chalcopyrite BeN2Si, temperature: 300, bands: hse06, carriers: holes, doping: 19 by phonons at Γ and the response to a field (r2SCAN) => static dielectric constant εs (AMSET input) 8.3, effective energy of the polar optical phonons 124 meV
AsGaO4 (space group P21/c) by r2SCAN, at 300 K with vibrations => vibrationally corrected r²SCAN volume at 300 K 9.60 Å³/atom [expt.: AsGaO4 (P3121): volume 13.61 Å³/atom (173 K, diffraction)]
PbTi2O5 (space group Pbam), temperature: 300 by HSE06 => component of the lattice thermal conductivity tensor along c at 300 K (DFT-HSE06, BTE) 1.95 W m⁻¹ K⁻¹
Ga6Mg5O14 (space group P-1) by r2SCAN => bulk elastic modulus 178 GPa
InNSc2 (space group P63/mmc) by r2SCAN => cell volume per atom 17.1 Å³/atom
PbS3 (space group P21/m) by strained cells' stresses (r2SCAN+rVV10) => longitudinal elastic constant supplied to AMSET 37 GPa
Ra2AuAs (space group Fm-3m) by HSE06 => theoretical energy gap 1.01 eV
BaN2Si (space group Cmce) by r2SCAN => bulk elastic modulus 103 GPa
Na2PdH4 (space group P4/mmm) by r2SCAN => heat of formation -0.32 eV atom⁻¹
CuNb3O8 (space group P-1) by r2SCAN => magnetization M 0.00 Bohr magnetons per atom
SrNiH3 (space group P63/mmc) by r2SCAN, from the optical spectrum => plasma frequency of the conduction electrons 3.07 eV
CaTiSiO5 (space group C2/c) by PBE0 => high-frequency dielectric constant 3.78, frequency of the lowest Γ-point optical mode -80 1/cm, highest optical phonon frequency for q → 0 including the nonanalytic term 1021 1/cm
Bi2Se3 (space group P-3m1) by HSE06+D3 => heat of formation -0.41 eV atom⁻¹ [expt.: Bi2Se3 (R-3m): formation enthalpy -145.5 kJ/mol, or -0.3016 eV/atom (298.15 K)]
ReTcW2 (space group P42/mmc) by r2SCAN => heat of formation 0.08 eV atom⁻¹
C4GeSi3 (space group Pmn21) by HSE06 => magnetization M 0.00 Bohr magnetons per atom
Al8BeO16Zn3 (space group P63mc), wavelength: 1064 by at 1064 nm, r2SCAN carried to HSE06's gap by Miller's rule => largest effective NLO coefficient among phase-matching directions at 1064 nm 0.00 pm/V, phase-matched figure of merit d_eff²/n³ at 1064 nm 0.00 pm²/V², orientationally averaged second-order non-linear coefficient d for a 1064 nm pump 0.08 pm/V, maximum SHG coefficient d for parallel pump and harmonic polarizations at 1064 nm 0.09 pm/V
CuO3Pd2 (space group Cccm) by PBEsol with ACBN0's U's => ⟨U_p⟩ (ACBN0, most electronegative anion) 4.9 eV
In5S4Se2 (space group C2/m) by PBEsol => ρ_calc 5.61 g/cm3, energy above the convex hull of competing phases 22 meV per atom, DOS at EF 0.21 per eV per atom
Ca2O8Pt3 (space group R-3m), (0001) slab by r2SCAN => ionization energy 3.04 eV
AgDyPdZn (space group F-43m), (110) slab by PBEsol => surface energy γ 0.98 J m-2
La2N3Ru (space group C2/c) by Meep, on r2SCAN+rVV10 => extinction ratio of the wire-grid polariser at a wavelength of 248 nm 29.9 dB, wire-grid polarizer transmittance at 248 nm 45 %
CaCo2GeO6 (space group R-3), (2-1-16) slab, spin-restricted by r2SCAN+rVV10 => surface energy γ 1.39 J m-2
B9OsRe3Ru2 (space group P3m1) by r2SCAN => heat of formation -0.40 eV atom⁻¹
CCr2PrSi2 (space group P4/mmm), (113) slab by r2SCAN => WF 4.02 eV
BaBe4Si4Sr3 (space group P-3m1), (10-14) slab by r2SCAN => surface energy γ 0.91 J m-2
Cu3K3S2Se (space group Cmcm) by r2SCAN+rVV10 => magnetization M 0.00 Bohr magnetons per atom
Ga3Mo2S7 (space group P-6), temperature: 300 by r2SCAN+rVV10 => highest principal lattice thermal conductivity (LTC) at 300 K from an r2SCAN phonon BTE calculation 49.25 W m⁻¹ K⁻¹, isotropic average of the lattice thermal conductivity tensor at 300 K without isotopic disorder (phonon Boltzmann equation, r2SCAN meta-GGA) 36.63 W m⁻¹ K⁻¹, relative weight of four-phonon processes in the scattering of heat-conducting phonons at 300 K (r2SCAN Boltzmann transport) 7.1 %, phonon mean free path at which the normalized cumulative κL reaches 0.5 (BTE with r2SCAN, T = 300 K) 136.0 nm, phononic thermal conductivity κph parallel to the crystallographic a axis at 300 K from the BTE at the r2SCAN level 49.25 W m⁻¹ K⁻¹, lattice contribution to the thermal conductivity along b at 300 K (Boltzmann transport, r2SCAN meta-GGA) 49.25 W m⁻¹ K⁻¹
NaSiC2 (space group F-43m) by r2SCAN => shear modulus 30 GPa, elastic modulus 79 GPa
Al2AsGeK (space group P2/m), (101) slab by r2SCAN+rVV10 => surface energy γ 0.60 J m-2
GaMgS4Sc (space group Pnma), spin-restricted by r2SCAN => heat of formation -1.57 eV atom⁻¹
Hf3N4Zr (space group Pm-3m) by r2SCAN => shear modulus 165 GPa, elastic modulus 413 GPa
AsCsGa2O9RbTa (space group P21) by DD-r2SCANH with spin-orbit coupling => theoretical energy gap 6.51 eV